Computed values

With r2SCAN, we obtain for ordered Mg0.4Cd0.2Zn0.4Se (100) in #44 (t_film = 6.2 Å) an electron affinity of 3.44 eV.

Calculations on As substituting for S (site 2 of 4) in Ag2ZnSiS4 in Pc (1 in 16) with r²SCAN+D3(BJ) yield a net spin moment of the cell of 1 μB and a largest spin moment on one atom of 0.270 μB.

With PBEsol+DMFT, we obtain for Cr3Ge2Hf in #194 a largest lasting moment of a d shell in the paramagnet of 1.097 μB and a largest instantaneous moment of a d shell of 2.255 μB.

With r2SCAN, we obtain for Cd2Hg4S3Se3 in #8 (remark: doubtful: the k-mesh, or the interpolation on it, may be too coarse) a median energy of the optical transitions of 3.504 eV.

Calculations on Hf on the Ca site (6-fold site) in Ca3Zn in #63 (1 out of 18) with optB88-vdW yield a density of states within about 0.4 eV of the Fermi level of 1.105 states/eV per atom.

Calculations on GaIn2NSb2 (11-20) in #156 (t_film = 10.3 Å) with vdW-DF-cx (remark: doubtful: it includes the strain energy of another functional's geometry) yield a surface energy of 0.27 J/m2.

Calculations on AsBiSb6 in #160 with PBEsol yield an energy of formation of 0.02 eV/atom.

As measured, Ag (P63/mmc) has a volume of 18.04 Å³/atom (diffraction). With r²SCAN+D3(BJ), we obtain for 4H hexagonal Ag a volume of 16.9 Å³/atom.